First-principles data

DFT-PBEsol gives AlGaAs2O8 (space group I-4m2) a ⟨ε_∞⟩ of 4.149 and an isotropically averaged refractive index n(λ → ∞) of 2.037.
r2SCAN+D3(BJ)-ATM predicts that fergusonite lanthanum niobate (+2% (010) biaxial strain) has a ⟨ε_∞⟩ of 4.371 and an isotropically averaged refractive index n(λ → ∞) of 2.091. Measurements on unstrained LaNbO4 (fergusonite, C2/c) find a refractive index of 2.094 (single crystal, middle principal value).
DFT-r2SCAN gives Cd2Zn3Se5 (space group R3m) (remark: doubtful) a ⟨ε_∞⟩ of 6.485 and an isotropically averaged refractive index n(λ → ∞) of 2.546.
DFT-PBEsol gives Ra3Sr3S5O (space group Cm) a ⟨ε_∞⟩ of 4.925 and an isotropically averaged refractive index n(λ → ∞) of 2.219.
DFT-PBEsol gives Ba3GeS4O (space group R3m) a ⟨ε_∞⟩ of 4.959, an isotropically averaged refractive index n(λ → ∞) of 2.227 and a signed birefringence (n_ε − n_ω) of -0.197.
DFT (LDA) gives InAl5N4As2 (space group R3) a ⟨ε_∞⟩ of 7.199, an isotropically averaged refractive index n(λ → ∞) of 2.683 and a min. optical phonon freq. at Γ (imag. as negative) of 102.3 cm⁻¹.
PBEsol+U+D3(BJ)-ATM predicts that BeZn3Te4 (space group P-43m) has a ⟨ε_∞⟩ of 8.390, an isotropically averaged refractive index n(λ → ∞) of 2.897 and a signed birefringence (n_ε − n_ω) of 0.000.
DFT-PBEsol gives Al7PSb6 (space group I-4m2) (remark: doubtful) a ⟨ε_∞⟩ of 11.60 and an isotropically averaged refractive index n(λ → ∞) of 3.406.
DFT-PBEsol predicts that In2Al2P3As (space group P3m1) (remark: doubtful) has a ⟨ε_∞⟩ of 9.922 and an isotropically averaged refractive index n(λ → ∞) of 3.150.
DFT-PBEsol predicts that K3RbAg2Sb2 (space group Pm) (remark: doubtful) has a ⟨ε_∞⟩ of 7.422 and an isotropically averaged refractive index n(λ → ∞) of 2.724.
DFT-PBEsol predicts that Ca2AuN (space group R-3m) (remark: doubtful) has a ⟨ε_∞⟩ of 14.36 and an isotropically averaged refractive index n(λ → ∞) of 3.789.
PBEsol+D3(BJ)-ATM gives vacancy-ordered double perovskite cesium hexabromostannate (remark: doubtful) a ⟨ε_∞⟩ of 4.014 and an isotropically averaged refractive index n(λ → ∞) of 2.003.
DFT-PBEsol gives Mg2AgInSe4 (space group I-42m) (+1.5% (100) biaxial strain) (remark: doubtful) a ⟨ε_∞⟩ of 6.742 and an isotropically averaged refractive index n(λ → ∞) of 2.596.
r2SCAN+D3(BJ) gives Ag2SrSnCl6 (space group R3) a ⟨ε_∞⟩ of 3.649, an isotropically averaged refractive index n(λ → ∞) of 1.910 and a signed birefringence (n_ε − n_ω) of -0.050.
DFT-PBEsol gives MgGeAsP (space group I212121) (remark: doubtful) a ⟨ε_∞⟩ of 10.87 and an isotropically averaged refractive index n(λ → ∞) of 3.296.
DFT-PBEsol predicts that SrAg2O2 (space group I4_1/amd) has a ⟨ε_∞⟩ of 6.280 and an isotropically averaged refractive index n(λ → ∞) of 2.506.
DFT-r2SCAN predicts that Ag3AuC4N4S4 (space group Pm) has a ⟨ε_∞⟩ of 3.957 and an isotropically averaged refractive index n(λ → ∞) of 1.989.
DFT-PBEsol gives Cd2HgZnS4 (space group P3m1) (remark: doubtful) a ⟨ε_∞⟩ of 7.407 and an isotropically averaged refractive index n(λ → ∞) of 2.722.
DFT-PBEsol predicts that ZnCd2S2Se (space group Imm2) (remark: doubtful) has a ⟨ε_∞⟩ of 6.834 and an isotropically averaged refractive index n(λ → ∞) of 2.614.
DFT-PBEsol predicts that BiSeO (space group I4/mmm) (remark: doubtful) has a ⟨ε_∞⟩ of 13.26 and an isotropically averaged refractive index n(λ → ∞) of 3.641.
DFT (LDA) predicts that SrCaNCl (space group R-3m) has a ⟨ε_∞⟩ of 4.824, an isotropically averaged refractive index n(λ → ∞) of 2.196 and a signed birefringence (n_ε − n_ω) of -0.103.
DFT-r2SCAN predicts that CaAs2O6 (space group P-31m) has a ⟨ε_∞⟩ of 3.349, an isotropically averaged refractive index n(λ → ∞) of 1.830 and a signed birefringence (n_ε − n_ω) of -0.171. Experimentally, it has a refractive index of 1.629 (at 589 nm, least principal value).
DFT (LDA) gives K3HCl2 (space group P-3m1) (same cell size and shape as Rb3HCl2) a ⟨ε_∞⟩ of 2.432, an isotropically averaged refractive index n(λ → ∞) of 1.560 and a signed birefringence (n_ε − n_ω) of -0.007.
DFT-PBEsol predicts that SnSe2O6 (space group P2_1/c) has a ⟨ε_∞⟩ of 3.666 and an isotropically averaged refractive index n(λ → ∞) of 1.915.
DFT-PBEsol gives silver gallium sulfide (space group R-3m) (remark: doubtful) a ⟨ε_∞⟩ of 8.550 and an isotropically averaged refractive index n(λ → ∞) of 2.924. As measured, AgGaS2 (I-42d) has an electronic permittivity of 5.7 (optical reflectivity). As measured, AgGaS2 (chalcopyrite, I-42d) has a refractive index of 2.4.
DFT-PBEsol gives KNaHOCl (space group Pm) a ⟨ε_∞⟩ of 2.471 and an isotropically averaged refractive index n(λ → ∞) of 1.572.
DFT-PBEsol predicts that Mg2GeO4 (space group P-3m1) has a ⟨ε_∞⟩ of 3.165, a direction-averaged lattice contribution to the thermal conductivity at 300 K of 6.375 W/m-K, an in-plane (⊥ c) lattice thermal conductivity at 300 K of 4.815 W/m-K, a lattice thermal conductivity κ_L along c at 300 K of 9.495 W/m-K, a directionally averaged lattice thermal conductivity at 300 K without isotope scattering of 6.510 W/m-K and an isotropically averaged refractive index n(λ → ∞) of 1.779. Experiment gives Mg2GeO4 (Fd-3m) a refractive index of 1.769 (powder, at 589 nm, grain immersion in white light).
r2SCAN+D3(BJ) predicts that Lu4SiGe3O14 (space group R-3m) has a ⟨ε_∞⟩ of 4.022, an isotropically averaged refractive index n(λ → ∞) of 2.006 and a signed birefringence (n_ε − n_ω) of 0.016.
DFT-r2SCAN gives Ag2AlGaS2Te2 (space group P1) a ⟨ε_∞⟩ of 7.250 and an isotropically averaged refractive index n(λ → ∞) of 2.693.
r2SCAN+D3(BJ) predicts that Sr2ZnO3 (space group Pnma) (+1% (100) biaxial strain) has a ⟨ε_∞⟩ of 3.771 and an isotropically averaged refractive index n(λ → ∞) of 1.942.
DFT-PBEsol predicts that Rb2ThAu2Te4 (space group C2/m) (same cell size and shape as K2ThAu2Te4) (remark: doubtful) has a ⟨ε_∞⟩ of 8.465 and an isotropically averaged refractive index n(λ → ∞) of 2.909.
DFT-PBEsol predicts that Li3BrI2 (space group Imm2) has a ⟨ε_∞⟩ of 3.174 and an isotropically averaged refractive index n(λ → ∞) of 1.782.